Relaxed structures from a DFT study of Au on Bi's site in SrBi2Ta2O9 (Cmc21)

They can include metastable forms and reference structures, such as a clean host or a free molecule. Learned potentials proposed many of the starting structures, and made any amorphous part.

A periodic cell (AuBi15O72Sr8Ta16, charge +3, net moment 1 μB), relaxed in DD-RSH-CAM with forces of up to 0.35 eV/Å left:
112
Lattice="0 0 -11.1166 0 11.1055 -5.5583 12.5713 -2.7764 0" pbc="T T T"
O 10.549 8.397 -15.478
O 1.675 8.377 -15.445
O 6.32 8.302 -15.031
O 8.664 4.458 -14.162
O 12.544 3.996 -14.144
O 3.895 7.249 -14.148
Ta 10.532 4.18 -14.006
Sr 12.534 6.919 -14.034
Ta 2.043 6.982 -14.016
Bi 7.486 6.79 -13.526
Bi 5.011 9.499 -13.39
Bi 4.963 3.987 -13.321
O 1.744 2.772 -12.668
O 10.568 2.75 -12.713
O 10.856 5.531 -12.666
O 1.943 5.562 -12.72
O 1.682 8.339 -12.678
O 10.477 8.297 -12.72
O 6.098 2.482 -12.412
O 6.371 5.394 -12.349
O 6.22 8.114 -12.31
O 3.91 4.084 -11.459
O 8.695 1.081 -11.383
O 12.558 7.208 -11.366
Sr 12.564 -1.362 -11.291
O 0.028 4.358 -11.259
O 3.912 9.361 -11.347
Ta 10.491 1.395 -11.218
Ta 2.076 4.197 -11.229
O 8.69 6.466 -11.231
Sr 0.017 6.92 -11.237
Ta 10.575 6.966 -11.234
Ta 2.093 9.723 -11.24
Au 5.745 1.141 -10.987
Bi 7.555 -1.46 -10.654
Bi 7.74 4.654 -10.718
Bi 5.039 7.067 -10.653
O 2.04 0.049 -9.937
O 10.878 0.014 -9.863
O 1.802 2.803 -9.866
O 10.531 2.847 -9.929
O 2.075 5.63 -9.92
O 10.956 5.604 -9.892
O 1.692 8.384 -9.897
O 10.51 8.392 -9.94
O 6.173 -0.194 -9.637
O 4.78 2.228 -9.61
O 6.336 5.666 -9.563
O 6.214 8.45 -9.546
O 4.15 1.497 -8.791
O 8.603 -1.082 -8.558
O 8.707 4.652 -8.607
Ta 10.412 -1.356 -8.46
O 0.046 1.167 -8.484
Ta 1.884 1.377 -8.479
Sr 12.565 1.45 -8.483
Ta 10.527 4.221 -8.464
O 0.022 6.746 -8.526
O 3.914 7.413 -8.493
Ta 2.035 6.986 -8.448
Sr 0.016 9.776 -8.449
Bi 4.894 9.358 -7.856
Bi 7.588 6.792 -7.789
Bi 7.547 1.15 -7.739
Bi 4.984 4.198 -7.639
O 2.16 -0.007 -7.182
O 10.531 2.774 -7.175
O 2.081 5.545 -7.168
O 10.529 8.338 -7.167
O 10.879 -0.028 -7.129
O 1.812 2.759 -7.132
O 10.896 5.564 -7.102
O 1.652 8.335 -7.109
O 6.225 2.67 -6.931
O 6.315 -0.198 -6.747
O 6.293 5.512 -6.707
O 6.272 8.253 -6.699
O 8.659 1.097 -5.907
O 3.947 3.973 -5.781
O 0.012 4.379 -5.83
O 8.668 6.69 -5.828
O 12.565 7.197 -5.755
O 3.873 9.283 -5.831
Ta 10.534 1.405 -5.706
Ta 2.045 4.19 -5.67
Sr 12.561 4.18 -5.68
Ta 10.53 6.956 -5.681
Ta 2.06 9.721 -5.678
Sr 12.568 -1.363 -5.64
Bi 7.507 -1.288 -5.024
Bi 5.057 1.541 -4.988
Bi 7.61 4.297 -4.977
Bi 5.004 7.044 -5.028
O 2.026 0.055 -4.395
O 10.867 0.057 -4.354
O 1.702 2.833 -4.35
O 10.521 2.806 -4.397
O 2.007 5.608 -4.383
O 10.839 5.6 -4.338
O 6.369 0.152 -3.965
O 6.356 2.863 -4.017
O 6.357 5.677 -3.967
O 3.905 1.746 -3.111
O 8.662 -0.964 -3.016
O 0.005 1.226 -2.992
Ta 10.512 -1.336 -2.895
Ta 2.071 1.416 -2.897
Sr 0.012 4.204 -2.869
Bi 7.649 1.214 -2.428
O 2.059 -0.025 -1.616
O 10.892 0.004 -1.554
O 6.47 -0.091 -1.173

A periodic cell (AuBi15O72Sr8Ta16, charge +2), relaxed in DD-RSH-CAM with forces of up to 0.22 eV/Å left:
112
Lattice="0 0 -11.1166 0 11.1055 -5.5583 12.5713 -2.7764 0" pbc="T T T"
O 1.664 8.371 -15.455
O 10.554 8.397 -15.501
O 6.309 8.32 -15.043
O 12.537 3.98 -14.161
O 8.669 4.482 -14.171
O 3.888 7.237 -14.163
Ta 10.53 4.187 -14.016
Ta 2.042 6.979 -14.03
Sr 12.559 6.961 -14.04
Bi 7.487 6.799 -13.548
Bi 5.025 9.531 -13.404
Bi 4.962 4.002 -13.318
O 10.547 2.745 -12.726
O 1.758 2.777 -12.671
O 10.869 5.53 -12.672
O 1.919 5.57 -12.73
O 1.681 8.341 -12.685
O 10.506 8.294 -12.734
O 6.382 5.394 -12.378
O 6.034 2.494 -12.338
O 6.22 8.115 -12.328
O 3.908 4.187 -11.474
O 8.697 1.035 -11.356
O 12.554 7.202 -11.354
Sr 0.021 1.412 -11.256
O 0.023 4.367 -11.274
O 8.694 6.463 -11.254
O 3.91 9.37 -11.336
Ta 10.5 1.395 -11.229
Ta 2.079 4.2 -11.235
Sr 0.017 6.921 -11.245
Ta 10.577 6.965 -11.238
Ta 2.093 9.718 -11.244
Au 5.654 1.16 -10.881
Bi 7.74 4.652 -10.736
Bi 5.045 7.08 -10.669
Bi 7.569 -1.4 -10.618
O 10.498 8.394 -9.951
O 2.036 0.03 -9.945
O 10.898 0.029 -9.876
O 1.817 2.814 -9.882
O 10.525 2.85 -9.95
O 2.053 5.633 -9.922
O 10.952 5.604 -9.897
O 1.68 8.377 -9.902
O 6.339 5.669 -9.593
O 6.216 8.454 -9.551
O 6.18 -0.169 -9.542
O 4.784 2.293 -9.529
O 8.655 -1.072 -8.592
O 4.049 1.563 -8.59
O 8.705 4.634 -8.625
Ta 10.486 -1.356 -8.472
O 0.069 1.19 -8.536
Ta 2.024 1.388 -8.49
Sr 0.021 4.199 -8.486
Ta 10.529 4.209 -8.47
O 0.012 6.736 -8.526
Ta 2.038 6.984 -8.455
O 3.903 7.42 -8.508
Sr 0.012 9.773 -8.455
Bi 7.57 6.765 -7.789
Bi 4.906 9.368 -7.847
Bi 7.543 1.146 -7.747
Bi 4.994 4.085 -7.684
O 2.128 -0.011 -7.172
O 10.515 2.762 -7.187
O 2.082 5.543 -7.17
O 10.526 8.325 -7.184
O 10.897 -0.027 -7.129
O 1.77 2.765 -7.13
O 10.892 5.554 -7.11
O 1.643 8.33 -7.118
O 6.285 2.667 -6.852
O 6.33 -0.21 -6.731
O 6.293 5.468 -6.729
O 6.259 8.224 -6.716
O 8.667 1.067 -5.908
O 3.937 3.913 -5.803
O 0.005 4.393 -5.822
O 8.67 6.674 -5.83
O 12.566 7.194 -5.775
O 3.868 9.27 -5.835
Sr 0.018 1.407 -5.68
Ta 10.534 1.401 -5.706
Ta 2.049 4.179 -5.685
Sr 12.561 4.176 -5.686
Ta 10.528 6.954 -5.691
Ta 2.055 9.719 -5.686
Bi 5.011 7.048 -5.056
Bi 7.526 -1.272 -5
Bi 5.066 1.54 -4.991
Bi 7.595 4.282 -4.996
O 2.022 0.048 -4.394
O 10.874 0.052 -4.356
O 1.693 2.829 -4.352
O 10.505 2.811 -4.409
O 2.018 5.599 -4.391
O 10.851 5.605 -4.343
O 6.349 2.864 -3.993
O 6.361 5.687 -3.988
O 6.365 0.145 -3.941
O 3.9 1.733 -3.121
O 8.667 -0.956 -2.999
O 0.006 1.218 -2.994
Ta 10.518 -1.337 -2.897
Ta 2.069 1.413 -2.906
Sr 0.015 4.204 -2.879
Bi 7.579 1.212 -2.344
O 2.062 -0.027 -1.62
O 10.905 -0.002 -1.555
O 6.4 -0.082 -1.102

A periodic cell (AuBi15O72Sr8Ta16, charge +1, net moment 1 μB), relaxed in DD-RSH-CAM with forces of up to 0.12 eV/Å left:
112
Lattice="0 0 -11.1166 0 11.1055 -5.5583 12.5713 -2.7764 0" pbc="T T T"
O 1.663 8.307 -15.457
O 10.552 8.339 -15.492
O 6.131 8.614 -15.133
O 8.699 4.525 -14.167
O 3.882 7.336 -14.154
Ta 10.531 4.164 -14.027
O 0.024 6.67 -14.049
Ta 2.066 6.923 -13.999
Sr 0.007 9.729 -14.033
Bi 7.476 6.79 -13.465
Bi 4.925 9.532 -13.402
Bi 4.977 3.88 -13.325
O 10.528 2.717 -12.719
O 2.19 5.457 -12.702
O 10.896 5.511 -12.675
O 1.682 8.275 -12.661
O 10.494 8.285 -12.73
O 6.372 5.331 -12.391
O 6.168 8.139 -12.374
O 6.075 2.453 -12.146
O 8.683 0.993 -11.393
O 0.009 9.959 -11.358
Ta 10.488 1.356 -11.255
O 0.058 4.387 -11.331
O 8.69 6.542 -11.341
Ta 10.541 6.943 -11.26
O 3.895 9.309 -11.341
Sr 12.552 -1.449 -11.246
O 3.904 3.479 -11.191
Ta 2.009 4.109 -11.221
Sr 12.565 4.141 -11.245
Ta 2.065 9.696 -11.243
Bi 7.365 -1.038 -10.69
Bi 7.736 4.573 -10.69
Bi 5.029 7.158 -10.638
Au 4.995 1.937 -10.535
O 10.523 2.785 -9.953
O 1.973 -0.033 -9.944
O 10.912 0.002 -9.903
O 1.6 2.767 -9.891
O 2.104 5.54 -9.94
O 10.927 5.572 -9.917
O 1.676 8.333 -9.9
O 10.516 8.356 -9.939
O 6.177 0.481 -9.734
O 6.431 5.826 -9.615
O 6.201 8.562 -9.581
O 6.613 3.134 -9.224
O 3.907 1.69 -8.899
O 8.661 -1.003 -8.578
O 8.726 4.603 -8.627
O 0.011 6.675 -8.576
O 3.899 7.298 -8.588
Ta 10.453 -1.371 -8.484
O 0.051 1.149 -8.488
Ta 2.05 1.364 -8.502
Ta 10.543 4.167 -8.47
Ta 2.064 6.934 -8.469
Sr 0.003 9.724 -8.463
Sr -0.001 4.145 -8.445
Bi 4.962 9.486 -7.896
Bi 7.464 1.251 -7.846
Bi 7.549 6.789 -7.835
Bi 5.023 4.053 -7.732
O 2.151 -0.063 -7.18
O 10.516 2.732 -7.17
O 2.073 5.5 -7.164
O 10.474 8.285 -7.165
O 10.883 -0.039 -7.123
O 1.817 2.718 -7.129
O 10.914 5.504 -7.121
O 1.663 8.265 -7.125
O 6.295 -0.189 -6.834
O 6.341 5.401 -6.796
O 6.193 8.152 -6.794
O 6.191 2.607 -6.692
O 8.67 1.028 -5.8
O 3.938 3.868 -5.77
O 0.028 4.342 -5.809
O 8.689 6.498 -5.794
O 12.553 7.131 -5.807
O 3.868 9.286 -5.824
Sr 0.012 1.385 -5.716
Ta 10.498 1.358 -5.698
Ta 2.065 4.144 -5.677
Sr 0.006 6.891 -5.684
Ta 10.518 6.909 -5.689
Ta 2.043 9.666 -5.685
Bi 7.522 -1.151 -5.114
Bi 4.966 7.205 -5.086
Bi 4.988 1.622 -5.014
Bi 7.547 4.403 -5.006
O 2.056 0.014 -4.383
O 10.912 0.013 -4.352
O 1.701 2.773 -4.351
O 10.563 2.789 -4.385
O 2.038 5.558 -4.365
O 10.923 5.55 -4.335
O 6.352 0.235 -4.053
O 6.35 5.816 -4.016
O 6.189 2.98 -3.858
O 8.688 -0.929 -3.06
O 12.565 -1.622 -2.987
O 3.881 1.748 -3.008
Ta 10.503 -1.375 -2.913
Ta 2.045 1.369 -2.893
Sr 0.002 4.152 -2.924
Bi 7.491 1.166 -2.307
O 2.044 -0.073 -1.613
O 10.917 -0.036 -1.555
O 1.679 2.729 -1.56
O 6.35 -0.276 -1.359

A periodic cell (AuBi15O72Sr8Ta16), relaxed in DD-RSH-CAM:
112
Lattice="0 0 -11.1166 0 11.1055 -5.5583 12.5713 -2.7764 0" pbc="T T T"
O 1.66 8.375 -15.461
O 10.499 8.379 -15.531
O 6.264 8.415 -15.099
O 12.555 3.961 -14.162
O 3.878 7.303 -14.168
O 8.665 4.562 -14.134
Ta 10.489 4.203 -14.031
Ta 2.035 6.965 -14.043
Sr 12.566 6.972 -14.024
Bi 7.523 6.715 -13.462
Bi 4.963 3.998 -13.353
Bi 5.001 9.512 -13.418
O 1.694 2.763 -12.671
O 10.546 2.755 -12.74
O 1.98 5.543 -12.741
O 10.889 5.536 -12.675
O 1.656 8.311 -12.686
O 10.518 8.292 -12.733
O 6.284 2.669 -12.427
O 6.299 5.417 -12.342
O 6.201 8.138 -12.333
O 8.724 0.984 -11.458
O 3.894 4.007 -11.449
O 8.667 6.562 -11.368
O 3.872 9.377 -11.423
Ta 10.508 1.391 -11.258
Sr 12.565 4.158 -11.253
O 0.011 4.396 -11.297
O 12.549 7.176 -11.311
Ta 2.04 9.723 -11.259
Sr 0.01 1.402 -11.234
Ta 2.068 4.183 -11.241
Ta 10.497 6.943 -11.245
Au 6.088 1.428 -10.929
Bi 5.027 7.1 -10.681
Bi 7.584 4.428 -10.644
Bi 7.616 -1.36 -10.547
O 10.483 2.834 -9.958
O 10.475 8.39 -9.954
O 2.068 0.043 -9.928
O 10.874 0.044 -9.894
O 1.744 2.817 -9.881
O 2.064 5.62 -9.937
O 10.883 5.591 -9.899
O 1.665 8.365 -9.905
O 6.348 0.054 -9.555
O 6.326 2.876 -9.607
O 6.324 5.725 -9.596
O 6.18 8.49 -9.595
O 12.534 -1.604 -8.584
O 8.662 -1.119 -8.645
O 12.553 3.947 -8.557
O 8.666 4.578 -8.603
Ta 10.55 -1.374 -8.469
Ta 2.107 1.422 -8.466
Sr 12.559 1.417 -8.478
Ta 10.501 4.189 -8.475
Ta 2.038 6.983 -8.46
Sr 12.56 6.974 -8.472
O 3.872 7.432 -8.533
O 3.881 1.798 -8.282
Bi 4.969 3.733 -7.999
Bi 7.576 1.164 -7.796
Bi 7.5 6.701 -7.826
Bi 4.909 9.429 -7.84
O 1.983 -0.032 -7.171
O 10.482 2.748 -7.185
O 2.046 5.528 -7.179
O 10.508 8.306 -7.189
O 10.851 -0.022 -7.123
O 1.584 2.762 -7.122
O 10.882 5.535 -7.118
O 1.624 8.316 -7.119
O 6.361 -0.236 -6.789
O 6.267 2.574 -6.811
O 6.306 5.37 -6.752
O 6.202 8.179 -6.777
O 3.856 3.722 -5.868
O 3.85 9.282 -5.861
O 8.661 1.033 -5.822
O 12.537 1.645 -5.78
O 8.661 6.63 -5.816
O 12.568 7.201 -5.774
Sr 12.562 -1.398 -5.69
Ta 10.507 1.4 -5.685
Ta 2.05 4.148 -5.713
Sr 12.558 4.165 -5.684
Ta 10.496 6.943 -5.698
Ta 2.037 9.738 -5.681
Bi 7.49 -1.277 -5.107
Bi 4.989 1.586 -5.074
Bi 7.479 4.324 -5.129
Bi 5.019 7.075 -5.088
O 2.047 0.042 -4.39
O 10.471 2.825 -4.392
O 2.058 5.588 -4.405
O 10.881 0.045 -4.343
O 1.646 2.816 -4.345
O 10.875 5.599 -4.348
O 6.237 2.913 -4.06
O 6.358 0.147 -4.028
O 6.325 5.7 -4.003
O 3.875 1.774 -3.092
O 12.56 -1.608 -3.011
O 8.668 -0.939 -3.001
Ta 10.516 -1.357 -2.909
Ta 2.052 1.419 -2.912
Sr 0.005 4.21 -2.907
Bi 7.63 1.117 -2.505
O 2.05 -0.028 -1.621
O 10.936 -0.019 -1.569
O 6.302 0.013 -1.195

A periodic cell (AuBi15O72Sr8Ta16, charge -1, net moment 1 μB), relaxed in DD-RSH-CAM with forces of up to 0.12 eV/Å left:
112
Lattice="0 0 -11.1166 0 11.1055 -5.5583 12.5713 -2.7764 0" pbc="T T T"
O 1.663 8.371 -15.47
O 10.51 8.384 -15.54
O 6.243 8.426 -15.13
O 12.543 3.955 -14.159
O 8.673 4.564 -14.162
O 3.875 7.28 -14.182
Ta 2.045 6.965 -14.053
Ta 10.496 4.197 -14.04
Sr 0.007 9.758 -14.032
Bi 7.527 6.724 -13.464
Bi 5.061 9.562 -13.475
Bi 4.979 4.004 -13.409
O 10.511 2.741 -12.753
O 10.53 8.287 -12.751
O 1.684 2.768 -12.679
O 1.966 5.546 -12.742
O 10.893 5.528 -12.681
O 1.663 8.314 -12.694
O 6.234 2.634 -12.492
O 6.312 5.412 -12.373
O 6.234 8.169 -12.368
O 3.892 4.009 -11.467
O 8.688 0.983 -11.392
O 8.681 6.579 -11.383
O 3.877 9.371 -11.395
Ta 10.494 1.39 -11.26
O 12.555 1.613 -11.315
Ta 2.074 4.179 -11.259
Sr 0.005 6.927 -11.262
Ta 10.512 6.942 -11.257
O 12.558 7.179 -11.337
Ta 2.058 9.722 -11.269
Sr 0.011 1.405 -11.24
Au 5.854 1.427 -10.853
Bi 5.036 7.159 -10.693
Bi 7.6 -1.288 -10.571
Bi 7.583 4.419 -10.621
O 10.478 2.841 -9.971
O 10.503 8.388 -9.969
O 2.075 0.039 -9.929
O 10.878 0.048 -9.898
O 1.743 2.812 -9.895
O 2.03 5.606 -9.947
O 10.908 5.597 -9.909
O 1.662 8.362 -9.912
O 6.346 5.778 -9.615
O 6.192 8.542 -9.593
O 6.385 2.996 -9.47
O 6.332 -0.016 -9.444
O 12.551 -1.598 -8.587
O 8.683 -1.087 -8.628
O 12.549 3.94 -8.562
O 8.697 4.628 -8.629
O 3.88 7.348 -8.597
Ta 10.552 -1.372 -8.476
Ta 2.132 1.429 -8.476
Sr 0.004 4.189 -8.488
Ta 10.524 4.192 -8.481
Ta 2.062 6.976 -8.478
Sr 0.005 9.755 -8.48
O 3.901 1.803 -8.324
Bi 5.025 3.829 -8.003
Bi 7.524 6.731 -7.858
Bi 7.543 1.185 -7.839
Bi 4.995 9.513 -7.844
O 2.009 -0.023 -7.172
O 10.467 2.746 -7.199
O 2.046 5.531 -7.176
O 10.511 8.295 -7.203
O 10.873 -0.024 -7.124
O 1.609 2.767 -7.125
O 10.903 5.532 -7.121
O 1.656 8.317 -7.131
O 6.333 -0.186 -6.763
O 6.242 2.587 -6.79
O 6.344 5.35 -6.818
O 6.193 8.143 -6.794
O 8.669 1.017 -5.828
O 12.532 1.649 -5.795
O 3.86 3.748 -5.808
O 8.678 6.615 -5.84
O 3.873 9.303 -5.835
O 0.005 9.978 -5.786
Sr 0 1.377 -5.702
Ta 10.508 1.397 -5.697
Ta 2.058 4.15 -5.716
Sr 0.002 6.94 -5.694
Ta 10.509 6.946 -5.706
Ta 2.061 9.738 -5.694
Bi 7.522 -1.211 -5.104
Bi 5.002 1.61 -5.121
Bi 7.509 4.332 -5.139
Bi 5.016 7.091 -5.111
O 2.041 0.04 -4.39
O 10.475 2.831 -4.409
O 2.034 5.59 -4.405
O 10.884 5.604 -4.352
O 10.89 0.047 -4.346
O 1.633 2.815 -4.35
O 6.234 2.944 -4.078
O 6.344 5.715 -4.05
O 6.352 0.188 -4.022
O 3.867 1.79 -3.095
O 12.563 -1.605 -3.001
O 8.676 -0.983 -3.046
Ta 10.511 -1.359 -2.92
Ta 2.056 1.42 -2.925
Sr -0.001 4.206 -2.912
Bi 7.555 1.167 -2.42
O 2.062 -0.022 -1.618
O 10.9 -0.024 -1.568
O 6.342 -0.152 -1.249

A periodic cell (AuBi15O72Sr8Ta16, charge -2), relaxed in DD-RSH-CAM:
112
Lattice="0 0 -11.1166 0 11.1055 -5.5583 12.5713 -2.7764 0" pbc="T T T"
O 1.665 8.35 -15.451
O 10.548 8.352 -15.501
O 6.194 8.461 -15.145
O 8.67 4.52 -14.152
O 3.882 7.221 -14.188
O 12.553 3.952 -14.112
Ta 10.496 4.18 -14.026
Ta 2.051 6.955 -14.034
Sr 0.008 9.748 -14.021
Bi 5.116 9.624 -13.49
Bi 5.003 3.98 -13.352
Bi 7.538 6.734 -13.405
O 10.499 2.743 -12.713
O 1.683 2.762 -12.654
O 1.966 5.536 -12.719
O 10.893 5.524 -12.673
O 1.7 8.309 -12.674
O 10.551 8.289 -12.714
O 6.256 8.196 -12.378
O 6.177 2.613 -12.334
O 6.314 5.418 -12.35
O 3.883 4.016 -11.406
O 8.694 6.599 -11.388
O 8.656 1.034 -11.318
O 12.54 1.612 -11.31
Sr 0.007 6.923 -11.256
O 3.892 9.357 -11.305
O 0.004 9.944 -11.335
Sr 0.001 1.375 -11.233
Ta 10.494 1.381 -11.237
Ta 2.058 4.167 -11.244
Ta 10.524 6.928 -11.242
Ta 2.081 9.712 -11.247
Au 4.934 1.498 -10.702
Bi 5.061 7.18 -10.685
Bi 7.518 -1.219 -10.591
Bi 7.552 4.312 -10.546
O 2.047 0.011 -9.918
O 10.881 0.024 -9.883
O 1.71 2.805 -9.887
O 10.493 2.812 -9.929
O 1.993 5.594 -9.929
O 10.925 5.577 -9.899
O 1.651 8.352 -9.889
O 10.543 8.357 -9.933
O 6.321 5.724 -9.585
O 6.239 8.512 -9.564
O 6.333 -0.003 -9.373
O 6.516 2.98 -9.263
O 8.693 -1.142 -8.603
O 8.722 4.619 -8.628
O 3.88 7.3 -8.605
Ta 10.523 -1.383 -8.459
O 0.005 1.169 -8.546
Ta 2.115 1.406 -8.473
O 3.91 1.762 -8.463
O 12.546 3.919 -8.529
Sr 0.006 4.167 -8.458
Ta 10.537 4.177 -8.457
Ta 2.067 6.961 -8.469
Sr 0.006 9.752 -8.465
Bi 7.435 1.268 -7.971
Bi 5.062 3.895 -7.957
Bi 7.523 6.746 -7.854
Bi 5.044 9.526 -7.853
O 2.048 5.524 -7.16
O 10.53 8.296 -7.164
O 2.059 -0.034 -7.149
O 10.86 -0.024 -7.106
O 1.662 2.748 -7.112
O 10.464 2.746 -7.15
O 10.909 5.525 -7.105
O 1.656 8.3 -7.116
O 6.356 5.334 -6.812
O 6.201 8.115 -6.791
O 6.286 -0.114 -6.728
O 6.208 2.581 -6.731
O 12.558 1.616 -5.787
O 3.874 3.791 -5.79
O 8.682 6.608 -5.845
O 3.872 9.302 -5.825
O 0.002 9.946 -5.773
O 8.678 1 -5.677
Sr 0.009 1.37 -5.693
Ta 10.484 1.373 -5.678
Ta 2.062 4.146 -5.698
Sr 12.57 4.138 -5.674
Ta 10.511 6.935 -5.691
Ta 2.065 9.711 -5.69
Bi 7.545 -1.108 -5.08
Bi 5.021 1.579 -5.09
Bi 7.5 4.31 -5.099
Bi 5.006 7.074 -5.083
O 2.034 0.035 -4.366
O 10.535 2.809 -4.371
O 2.014 5.576 -4.382
O 10.927 0.018 -4.327
O 1.657 2.799 -4.328
O 10.879 5.578 -4.338
O 6.307 0.18 -3.965
O 6.231 2.936 -4.026
O 6.348 5.717 -4.045
O 8.692 -1.039 -3.06
O 0.003 1.168 -2.957
O 3.876 1.763 -3.03
Ta 10.51 -1.368 -2.91
Ta 2.062 1.409 -2.904
Sr 12.566 1.417 -2.906
Bi 7.461 1.236 -2.22
O 2.052 -0.036 -1.594
O 10.872 -0.022 -1.543
O 6.355 -0.231 -1.216

A periodic cell (AuBi15O72Sr8Ta16, charge +4, net moment 2 μB), relaxed in DD-RSH-CAM with forces of up to 0.16 eV/Å left:
112
Lattice="0 0 -11.1166 0 11.1055 -5.5583 12.5713 -2.7764 0" pbc="T T T"
O 10.53 8.396 -15.48
O 1.672 8.384 -15.449
O 6.301 8.284 -15.028
O 12.541 4.01 -14.155
O 8.674 4.497 -14.181
O 3.886 7.259 -14.151
Ta 10.535 4.189 -14.006
Sr 12.536 6.934 -14.032
Ta 2.029 6.996 -14.012
Bi 7.476 6.788 -13.524
Bi 5.075 3.861 -13.359
Bi 4.987 9.478 -13.392
O 1.702 2.781 -12.668
O 10.583 2.754 -12.711
O 10.863 5.541 -12.663
O 1.91 5.58 -12.718
O 10.498 8.306 -12.717
O 1.68 8.356 -12.679
O 6.168 2.448 -12.379
O 6.384 5.33 -12.402
O 6.213 8.102 -12.301
O 3.924 4.077 -11.61
O 8.709 1.073 -11.405
O 3.912 9.359 -11.35
Sr 12.557 -1.376 -11.278
O 12.565 7.218 -11.335
Ta 10.499 1.397 -11.217
Ta 2.028 4.209 -11.247
O 0.054 4.374 -11.236
O 8.688 6.47 -11.241
Sr 0.015 6.948 -11.237
Ta 10.57 6.971 -11.232
Ta 2.094 9.736 -11.232
Au 5.771 1.107 -10.978
Bi 7.757 4.65 -10.709
Bi 7.553 -1.508 -10.637
Bi 5.017 7.079 -10.638
O 10.88 0.021 -9.869
O 2.039 0.053 -9.94
O 1.842 2.818 -9.881
O 10.532 2.844 -9.935
O 2.138 5.624 -9.935
O 10.947 5.609 -9.892
O 1.701 8.39 -9.897
O 10.493 8.399 -9.933
O 4.709 2.182 -9.664
O 6.175 -0.228 -9.631
O 6.346 5.683 -9.578
O 6.199 8.47 -9.545
O 4.152 1.434 -8.799
O 8.706 4.64 -8.61
O 0.031 6.74 -8.552
Ta 10.413 -1.351 -8.457
O 8.603 -1.071 -8.535
O 0.048 1.188 -8.508
Ta 1.891 1.385 -8.481
Sr 12.566 1.447 -8.469
Ta 10.531 4.221 -8.465
O 3.921 7.421 -8.493
Sr 0.016 9.77 -8.451
Ta 2.039 6.989 -8.448
Bi 7.577 6.785 -7.805
Bi 4.897 9.356 -7.844
Bi 7.529 1.13 -7.731
Bi 4.981 4.16 -7.609
O 2.15 0.005 -7.179
O 10.539 2.778 -7.174
O 2.075 5.549 -7.171
O 10.511 8.338 -7.161
O 10.884 -0.022 -7.131
O 1.822 2.768 -7.142
O 10.903 5.563 -7.109
O 1.657 8.337 -7.114
O 6.184 2.616 -6.848
O 6.301 -0.222 -6.733
O 6.302 5.486 -6.715
O 6.27 8.234 -6.695
O 8.657 1.088 -5.916
O 3.94 3.978 -5.776
O 0.01 4.381 -5.825
O 8.662 6.608 -5.812
O 12.561 7.198 -5.761
O 3.873 9.274 -5.821
Sr 12.564 -1.356 -5.65
Ta 10.525 1.409 -5.706
Ta 2.034 4.199 -5.666
Sr 12.562 4.185 -5.681
Ta 10.531 6.952 -5.68
Ta 2.06 9.725 -5.678
Bi 7.478 -1.28 -5.053
Bi 5.021 1.536 -4.976
Bi 7.624 4.381 -4.995
Bi 4.959 7.05 -5.021
O 2.082 0.078 -4.388
O 10.86 0.057 -4.352
O 1.69 2.835 -4.355
O 10.517 2.806 -4.393
O 2.008 5.613 -4.381
O 10.851 5.604 -4.339
O 6.389 0.203 -3.983
O 6.226 2.989 -3.965
O 6.325 5.68 -3.963
O 3.9 1.873 -3.057
O 8.665 -0.931 -2.972
O 0.008 1.214 -2.994
Ta 10.52 -1.339 -2.894
Ta 2.053 1.432 -2.888
Sr 12.57 1.444 -2.898
Bi 7.759 1.122 -2.392
O 2.07 -0.012 -1.616
O 10.918 0.013 -1.555
O 6.515 -0.125 -1.157
